DFT results

| Crystal | Symmetry | Case | Method | Remark | Result | observed |
|---|---|---|---|---|---|---|
| lithium niobate-type magnesium metatitanate | - | - | r2SCAN | - | reciprocal of the direction-averaged inverse hole effective mass 1.903 m_e | - |
| cubic ordered LiBr0.75Cl0.25 | Pm-3m, #221 | +3.38% [001]/[110] shear strain | PBEsol | - | reciprocal of the direction-averaged inverse hole effective mass 0.878 m_e; total energy per atom referenced to zero strain 1.411 meV atom⁻¹; shear stress component 0.705 GPa | - |
| trigonal GeSiCSn | P3m1, #156 | - | PBEsol | - | average volume per atom 18.3 A^3/atom | - |
| orthorhombic RbKCu2O4 | Amm2, #38 | ε_biax = +0.8% in the (001) plane | PBEsol | - | average volume per atom 18.6 A^3/atom | - |
| orthorhombic Pt3Zn3AlGe | Amm2, #38 | - | PBE | - | calculated density 12.05 g/cc; average nearest-neighbour interatomic distance 2.612 Å; a-axis lattice constant 3.908 Å; lattice parameter b 8.051 Å; c 7.717 Å; mean bond length between the Ge site and its 10 nearest neighbours 2.773 Å | - |
| trigonal ordered InP0.5Sb0.5 | P3m1, #156 | - | WC | - | density of states within about 0.2 eV of the Fermi energy 0.063 states/eV per atom | - |
| trigonal InGaPSb | P3m1, #156 | - | PBEsol | without LO-TO splitting | highest phonon wavenumber at q = 0 (without LO–TO splitting) 303 cm^-1 | - |
| rhombohedral Li2TaNbS6 | R3, #146 | - | MACE-MPA-0 (machine-learned potential) | - | lowest zone-center optical phonon frequency (negative if imaginary) 76.25 cm^-1 | - |
| Fe2Se3O9 | P63/m | - | r2SCAN | not the ground state | a-axis lattice constant 7.903 Å; c 7.345 Å; calculated density 4.118 g/cc; average nearest-neighbour interatomic distance 1.737 Å; shortest Se–neighbor distance in the first coordination shell 1.697 Å; maximum first-shell Se–neighbour separation r_max 1.734 Å | a = 7.872, c = 7.326 Å (293 K, diffraction) |
| tetragonal Fe2ZrSi2 | I4/mmm, #139 | ε_biax = +2.4% in the (001) plane | rev-vdW-DF2 | - | theoretical band gap 0.00 eV | - |
| Laves phase RbBi2 | - | ε_biax = -1% in the (001) plane | PET-OMat-S (machine-learned potential) | - | average volume per atom 37.6 A^3/atom | - |
| hexagonal YCd2InO5 | P63/mmc, #194 | - | SevenNet-0 (machine-learned potential) | - | stiffness matrix element C44 28.27 GPa; Poisson's ratio from the Hill-averaged bulk and shear moduli 0.373; isotropic aggregate VP 5.178 km s⁻¹; transverse acoustic velocity vT in polycrystalline form 2.330 km s⁻¹; Debye temperature derived from elastic moduli 312.3 K | - |